LDA gives S3Ti (P2_1/m) a volume of 17.2 Å³ per atom. Experimentally, S3Ti (P21/m) has a volume of 18.12 Å³/atom (293 K, diffraction).

GGA-PBE gives SnS2 (I-42d) a volume of 30.9 Å³ per atom.

GGA-PBE predicts that beta-TaNO (P21/c) has a volume of 10.7 Å³ per atom. Experimentally, TaNO (P21/c) has a volume of 10.76 Å³/atom (diffraction).

GGA-PBE predicts that LiCoF4 (P21/c) (remark: not the ground state) has a volume of 11.3 Å³ per atom. Experiment gives LiCoF4 (P21/c) a volume of 10.65 Å³/atom (diffraction).

GGA-PBEsol predicts that CsKSe3 (Cm) has a volume of 32.8 Å³ per atom.

PET-MAD-S 1.6 (machine-learned potential) gives Ga2InSb3 (P3m1) a volume of 30.9 Å³ per atom.

PET-OMat-S (machine-learned potential) predicts that YAl3N4 (Cmmm) has a volume of 10.1 Å³ per atom.

GGA-PBE gives ordered Ta0.5Nb0.5W (C2/c) a volume of 17.0 Å³ per atom.

MACE-MPA-0 (machine-learned potential) predicts that ordered PbSe0.25S0.75 (Pm-3m) has a volume of 28.1 Å³ per atom.

LDA predicts that galena (PbS) (Fm-3m) has a volume of 24.5 Å³ per atom. As measured, PbS (Fm-3m) has a volume of 25.98 Å³/atom (200 K, diffraction).

PET-MAD-S 1.6 (machine-learned potential) gives Pt3Sc2Si2 (Pbam) a volume of 16.1 Å³ per atom. When it is measured, the volume is 15.87 Å³/atom (298 K, diffraction).

MACE-MPA-0 (machine-learned potential) gives FeNi3 (I4/mmm) a volume of 11.2 Å³ per atom. Experimentally, FeNi3 (Pm-3m) has a volume of 11.14 Å³/atom (diffraction).